When TaWCoPb (I4/mmm, no. 139) is calculated with r2SCAN meta-GGA, the theoretical band-gap energy is 0.00 eV.

We ran HSE06 hybrid DFT on Na5Mo2O8(OH)·H2O (P21/m, no. 11) and found that its theoretical Eg^dir is 5.36 eV, its theoretical electronic band gap Eg with SOC included is 5.14 eV, its calculated density is 2.79 g/cm^3 and its E_hull (compound itself excluded from the hull) is 23 meV atom⁻¹.

When Cs3ZnCl5 (I4/mcm, no. 140) is calculated with HSE06 hybrid DFT, the theoretical Eg^dir is 5.79 eV.

We ran r2SCAN meta-GGA on a (100)-oriented surface of macedonite (PbTiO3) and found that its surface energy per unit area is 0.82 J/m2.

We ran HSE06 hybrid DFT on MgMo3S4 (P-1, no. 2) and found that its theoretical band-gap energy is 2.06 eV.

When Ac2NiPdIn (Amm2) is calculated with r2SCAN meta-GGA, the net magnetization is 0.00 μB/atom.

We ran r2SCAN+U on NiZr(BO3)2 (R-3, no. 148) and found that its shear modulus is 83 GPa and its Young's modulus of elasticity is 214 GPa.

We ran r2SCAN meta-GGA on Sc2Hf5NbN8 (P-3m1, no. 164) and found that its shear modulus is 190 GPa and its Young's modulus of elasticity is 461 GPa.

We ran r2SCAN meta-GGA on YSiTe3 (R-3, no. 148) and found that its shear modulus is 11 GPa and its Young's modulus of elasticity is 27 GPa.

We ran the study of a defect (r2SCAN, along one configuration coordinate) on substitutional Be on the Al site (BeAl) in TlAlS2 (C2/c, no. 15) and found that its FWHM of the defect emission band at 300 K is 0.57 eV and its Huang-Rhys factor of the defect is 32.8.

When Mg4Rh6PtAs6 (Im-3m) is calculated with r2SCAN meta-GGA, the E_form is -0.68 eV per atom.

When Ba2SrAs2 (P21/c, no. 14) is calculated with r2SCANh, the average volume per atom is 41.4 Å^3/atom.

When a (011)-oriented SrTi2N3 surface (Immm, no. 71) is calculated with DFT (PBEsol), the E_vac − EF is 1.34 eV.

We ran r2SCAN meta-GGA on Ca4Bi2O (I4/mmm, no. 139) and found that its average volume per atom is 26.4 Å^3/atom.

When ZrSnTe (P4/nmm, no. 129) is calculated with r2SCAN+rVV10, the theoretical band-gap energy is 0.00 eV.

When CoCu6Sn6Sb2 (P-3m1, no. 164) is calculated with r2SCAN meta-GGA (remark: the magnetic order is undecided), the highest magnetic moment on any atom is 0.49 Bohr magnetons, the saturation magnetization is 0.00 T, the absolute value of the spin polarization at EF is 0.00 % and the ferromagnetic stabilization energy relative to the lowest competing magnetic order is -1 meV per magnetic atom.

When chalcopyrite AgAlS2 (I-42d) is calculated with r2SCAN+rVV10, the calculated density is 3.95 g/cm^3, the E_hull (compound itself excluded from the hull) is -62 meV atom⁻¹ and the crystal binding energy relative to isolated atoms is 4.16 eV per atom. As measured, it has a density of 3.94 g/cm³ (chalcopyrite).

When InGa2AlO6 (C2/c, no. 15) is calculated with r2SCAN+rVV10, the theoretical band-gap energy is 2.74 eV.

We ran r2SCAN+rVV10 on a (211)-oriented bcc Ta surface and found that its E_vac − EF is 4.03 eV. Experimentally, it has a work function of 4.45 eV ((211) face).

We ran r2SCAN meta-GGA on Ba2HfZrN4 (P4/nmm, no. 129) and found that its net magnetization is 0.00 μB/atom.

We ran HSE06 hybrid DFT on AlThTaO6 (P212121, no. 19) and found that its E_form is -3.31 eV per atom.

When kesterite-type Cu2ZnGeS4 is calculated with r2SCANh, the theoretical Eg^dir is 1.82 eV, the calculated density is 4.41 g/cm^3 and the E_hull (compound itself excluded from the hull) is -16 meV atom⁻¹. In experiments on it, the band gap is 2.25 eV (single crystal, spectroscopic ellipsometry at room temperature). In experiments on Cu2ZnGeS4 (orthorhombic, Pmn21), the density is 4.37 g/cm³ (experimental density).

We ran r2SCAN meta-GGA on a (01-12)-oriented Zr2W3Os surface (R-3m, no. 166) and found that its surface energy per unit area is 3.11 J/m2.

When InAl3P4 (Pmn21, no. 31) is calculated with r2SCAN meta-GGA, the bulk elastic modulus is 85 GPa.